Computed values

Ti₂SiGeO₈ (Immm) by r2SCAN+D3(BJ)-ATM → hole effective mass (harmonic mean over directions) 1.681 m_e
Ge₃SiO₈ (C2), In on the Ge site (In_{Ge}) (site 2 of 2), 1 out of 6 by PET-OMat-S+D3(BJ) (machine-learned potential) → substitution energy E_sub 3.28 eV
Sc4AlInN6 (C2) by DFT-PBE → hole effective mass (harmonic mean over directions) 0.542 m_e, Voigt–Reuss–Hill shear modulus 128.1 GPa, E_Hill 315.4 GPa, maximum phonon frequency at Γ (simulation cell) 631.9 cm⁻¹, mixing energy relative to Sc₂InN₃ and Sc₂AlN₃ in the C2/m structure 18.38 meV/atom
Nb2Mn, (0001) film, about 11 Å thick ({111} on the underlying cubic axes), with Ti for the outermost Nb by DFT-PBE → magnetic moment 0.07 Bohr magnetons per atom
BaCo₂AsPO₈ (R3) by MACE-MPA-0 (machine-learned potential) → volume per atom 13.4 A^3/atom
Mo4GaS8 (F-43m), W substituting for Mo, 1 in 8 by vdW-DF (remark: doubtful) → mean density of states in a window of roughly ±0.4 eV centred on EF 0.368 states/eV per atom, electron spin polarization in an energy window around EF -23.11 %
Ta2TiC3 (I4/mmm) by DFT-PBEsol → a-axis length 3.116 angstrom, c-axis length 13.19 angstrom, calculated density 11.56 g/cm³, average nearest-neighbour interatomic distance 2.164 angstrom, shortest interatomic contact 2.153 angstrom
RuGe₂, slab model of the (111) surface, thickness ≈ 14 Å, Ag substituted for the outermost Ge by DFT-PBEsol → work function φ 4.14 eV
In₄GaSb₅ (R3m), Te on the Sb site (Te_{Sb}) (site 3 of 5), doped with 5% tellurium by DFT-PBEsol → mean density of states in a window of roughly ±0.4 eV centred on EF 0.094 states/eV per atom
TiSe (Pnma) by DFT-PBEsol → a-axis length 6.400 angstrom, cell parameter along the b axis 3.411 angstrom, c-axis length 6.175 angstrom, calculated density 6.249 g/cm³; vs measured: a = 6.462, b = 3.494, c = 6.222 Å (diffraction, on the paper's own axes)
InGaSeTe (Cm), nanosheet, 2 monolayers by DFT (LDA) → calculated lowest direct bandgap 0.848 eV
Co, slab model of the (0001) surface, approximately 8 Å thick by DFT-PBE → work function φ 5.00 eV